Calculated properties

AlIn2N4Sc (No. 38), at a pressure of 8 GPa / PBEsol (remark: without LO-TO splitting) / ω_max(Γ) 683 1/cm
Cs3RbCu2As2 (Pm) / PBEsol (remark: doubtful) / average ε_∞ 7.240 / long-wavelength index of refraction (isotropic average) 2.691
Co5IrTi2 (No. 38) / r2SCAN / density of states within about 0.2 eV of the Fermi energy 1.035 states/eV per atom
AsGeMgO8Sb (No. 8) / r2SCAN / maximum zone-centre phonon frequency ω_max of the modelled cell 926.4 1/cm / mixing energy relative to MgGeSb2O8 and MgGeAs2O8 in the C2/m structure 17.80 meV per atom
CdCs2I6Sn (No. 225) / WC (remark: without LO-TO splitting) / ω_max(Γ) 128 1/cm
Br3Ca3P (No. 221), -1.5% strain along the [001] axis, no transverse cell relaxation / PBEsol / E_strain 2.115 meV per atom / uniaxial normal stress (compression negative) -1.567 GPa
O2Si (No. 20), shear strain of +3.6% between the [100] and [010] directions / r2SCAN / calculated min. direct gap 6.329 eV [experimental value: unstrained O2Si (P42/mnm): optical gap = 8.75 eV (single crystal, 290 K, optical absorption threshold)]
RuZr2 (No. 139) / r2SCAN / ab-plane ρ × λ 8.281 10⁻¹⁶ Ω m² / ρ_0λ along c 20.43 10⁻¹⁶ Ω m²
NiTi2 (No. 139), (001) plane strained biaxially by -1.2% / HISS / average volume per atom 14.2 A^3/atom [experimental value: unstrained NiTi2 (Fd-3m): volume = 14.94 Å³/atom (diffraction)]
ordered Hf0.5Ti0.5Ni2 (No. 216) / SCAN / calculated E_g 0.00 eV
chalcopyrite AgAlSe2 / PBEsol / enthalpy of formation -0.57 eV/atom
InAl2As2Sb (Pm) / r2SCAN / a 7.325 Å / b-axis lattice constant 4.213 Å / lattice parameter c 10.33 Å / density 4.588 g/cm3 / average nearest-neighbor distance ⟨d_NN⟩ 2.540 Å / β (conventional cell) 90.35 degrees
ScRuNiIn (F-43m) / HSE06 / average volume per atom 15.7 A^3/atom
KAlSeTe (I212121), +3.6% uniaxial strain along [010] / PBEsol / lowest zone-center optical phonon frequency (negative if imaginary) 39.44 1/cm / average ε_∞ 5.321 / long-wavelength index of refraction (isotropic average) 2.307
AgCu8 (No. 139), (001) plane strained biaxially by +0.8% / r2SCAN / out-of-plane strain ε_⊥ for the (001) orientation -1.196 %
AlAsBa2O6 (No. 225) / HSEsol / average volume per atom 11.4 A^3/atom
CuSbSn (No. 129) / LDA / average volume per atom 21.9 A^3/atom
S4Se2Zr3 (No. 12) / HSE06+D3(BJ) / calculated E_g 1.23 eV
Fe3GaSi2 (No. 191), (0001) plane strained biaxially by +0.8% / HSE06 / density of states within about 0.4 eV of the Fermi energy 0.288 states/eV per atom / maximum zone-centre phonon frequency ω_max of the modelled cell 427.7 1/cm / maximum local spin moment 2.651 Bohr magnetons / E_strain 1.851 meV per atom / mean biaxial stress (tension positive) 2.427 GPa
CdMnS2 (No. 25) / HSE06 (remark: not the ground state; without LO-TO splitting) / ω_max(Γ) 319 1/cm
AgCd2Fe (No. 123), (001) plane strained biaxially by +3% / HSE06 (remark: doubtful) / lowest zone-center optical phonon frequency (negative if imaginary) 76.19 1/cm
CrO2Sn (No. 194), (11-20)-plane biaxial strain: +1.5%, cell clamped out of plane / PBEsol / magnetic moment 0.73 Bohr magnetons per atom
B2CsNbO6 (No. 166) / N12 / static dielectric constant 11.7
Cl4CsGeRb (No. 107), [110] axis strained uniaxially by +1% / LDA / calculated E_g 1.11 eV
BrCs5F4 (No. 12) / HSE06 / calculated min. direct gap 5.388 eV
Cu3Al (I4/mmm) / vdW-DF3-opt2 / density of states within about 0.2 eV of the Fermi energy 0.312 states/eV per atom / Fermi-surface average of v_F 9.691 10⁵ m/s
Hg2SeTe2Zn (No. 44), [100] axis strained uniaxially by -1.2% / HSE06 / calculated min. direct gap 0.308 eV / E_strain 0.729 meV per atom / uniaxial normal stress (compression negative) -0.621 GPa
As2GaIn4P3 (No. 44) / PET-OMat-S (machine-learned potential) / compression modulus 56 GPa
Mg2HfZrRh4 (P4/mmm) / LDA / density of states within about 0.2 eV of the Fermi energy 0.267 states/eV per atom
BiCsF6Hg (No. 143) / PBEsol / lowest zone-center optical phonon frequency (negative if imaginary) 17.45 1/cm / average ε_∞ 3.494 / long-wavelength index of refraction (isotropic average) 1.869 / signed birefringence (n_ε − n_ω) 0.102
KLaRbTe4Y (No. 10), (001) plane strained biaxially by +0.8% / DD-RSH-CAM / calculated E_g 2.57 eV
Nb4VCN4 (P-6m2) / HSE12s+SOC / average volume per atom 10.3 A^3/atom